With HSE06, we obtain for the BaSrMgIn (110) surface (space group #216) (11.7 Å thick film) a calculated electronic band gap of 0.0 eV. Calculations on the Ruddlesden-Popper Ba2SnO4 (100) surface (10.4 Å thick film) with HSE12 yield a calculated min. direct gap of 4.063 eV. With r2SCAN+D3(BJ), we obtain for the Al2B3As3Sb2 (010) surface (space group #44) (7.5 Å thick film) (remark: doubtful: the cells may differ in a second way, such as a distortion that only some of them made, so their differences needn't come from the stated change) an E_vac − EF of 4.4 eV. With PBEsol, we obtain for chlorine on the oxygen site (ClO) (next to 3 Co and 1 Cu) in Cu2CoCrO4 (space group #12) (substitution level 1/16) a highest spin moment of any atom of 2.383 Bohr magnetons. Calculations on the Co2AgCu (11-20) surface (space group #166) (6.5 Å thick film) with r2SCAN yield an E_vac − EF of 4.3 eV. Experimentally, undoped Pb3O4 (red lead, P42/mbc) has a band gap of 2.25 eV. Calculations on tin on the lead site (SnPb) (site 1 of 2) in Pb3O4 (space group #55) (substitution level 1/12) with PBEsol yield a calculated largest energy gap near the Fermi level of 0.881 eV and a calculated HOMO-LUMO gap of 0.881 eV. Calculations on La2AgCu (space group #31) with HSE06 (remark: doubtful: it includes the strain energy of another functional's geometry) yield a ΔEf of -0.2 eV atom⁻¹. Calculations on the Pb2O3 (001) surface (space group #14) (7.2 Å thick film) with HSE06 yield a surface energy γ of 0.6 J/m2. Calculations on a neutral missing oxygen atom (VO) in rutile IrO2 (24-site supercell, μ_Ir at the Ir-rich limit) with SevenNet-0 (machine-learned potential) yield a formation energy of 2.0 eV. Calculations on the Mg2CuAs2O8 (001) surface (space group #2) (12.4 Å thick film) with HISS yield a calculated electronic band gap of 5.2 eV. With DD-r2SCANH, we obtain for Ba3SiS5 (space group #215) a median energy of optical transitions of 8.368 eV. Experiment gives CsF (Fm-3m) a volume of 27.11 Å³/atom (diffraction). Calculations on rock-salt CsF (space group Fm-3m) with r2SCAN yield a mean atomic volume of 27 Å³/atom. With vdW-DF3-opt1, we obtain for BiInO3 (space group #161) a calculated min. direct gap of 3.364 eV. Calculations on Sr2SiF8 (space group #12) with sX-LDA yield a calculated min. direct gap of 8.872 eV. With HSE06, we obtain for the (10-10) surface of Sr6SiSn2 (space group P-62m) (22.4 Å film) an E_vac − EF of 2.2 eV. Calculations on tin on the phosphorus site (SnP) in Sr2CaP2O8 (space group #166) (substitution level 1/8) with PBEsol yield an energy of substitution of 8.1 eV. With HSE06, we obtain for Al2InGa3As2Sb4 (space group #5) a ΔEf of 0.0 eV atom⁻¹. Calculations on Li5Y3 (space group Amm2) with r2SCAN-L yield a N(E) within ~0.4 eV of EF of 1.034 states/eV per atom. Calculations on Nb3VO10 (space group #6) with LDA (remark: doubtful: it includes the strain energy of another functional's geometry) yield an E_mix (ref. V2O5 and Nb2O5, both P21/m) of 29.69 meV/atom. Calculations on Sr2TeH2 (space group #139) with HSE06 (remark: doubtful: it includes the strain energy of another functional's geometry) yield a ΔEf of -1.1 eV atom⁻¹. With MACE-MPA-0+D3(BJ) (machine-learned potential), we obtain for Hf4Te3SeH4I4 (space group #160) a ΔEf of -1.0 eV atom⁻¹. Calculations on Mg2Hf2Pt3 (space group #166) with r2SCAN yield a lattice parameter a of 4.597 Å and a c of 21.70 Å. With N12-SX, we obtain for the Hg3STe2 (100) surface (space group #119) (8.9 Å thick film) an ionization energy of 5.2 eV. With r2SCAN, we obtain for bismuth on the tellurium site (BiTe) in RbK2TeH (space group #123) (substitution level 1/8) a total spin moment ms of the cell of 1 Bohr magnetons. With HSE06, we obtain for the Rh4Ni3Ge (100) surface (space group #139) (3.8 Å thick film) (remark: doubtful) an E_vac − EF of 4.7 eV. With r2SCAN+SOC, we obtain for the BaGa5 (11-20) surface (space group #191) (9.1 Å thick film) an E_vac − EF of 3.2 eV. Experimentally, WO3 (monoclinic, P21/c) has a band gap of 2.8 eV. With HSE06, we obtain for WO3 (space group P-421m) a calculated largest energy gap near the Fermi level of 2.460 eV and a calculated HOMO-LUMO gap of 2.460 eV. With PBEsol, we obtain for Sr2Zn6In (space group #164) a mean atomic volume of 20 Å³/atom. Calculations on KCuS (space group #63) with HSE06 yield a calculated electronic band gap of 1.6 eV. Calculations on lead on the palladium site (PbPd) in delta-Pd2Al3 (x_Pb = 8.33%) with HISS yield a N(E) within ~0.4 eV of EF of 0.157 states/eV per atom. With vdW-DF-C09, we obtain for Sn substituting for Se (site 1 of 2) in epsilon-InSe (space group P-6m2) (1 in 16) (remark: doubtful: it includes the strain energy of another functional's geometry) an energy of substitution of 2.6 eV. Calculations on La3Cu4Al4 (space group I-42m) with vdW-DF3-opt2 yield a N(E) within ~0.4 eV of EF of 0.589 states/eV per atom.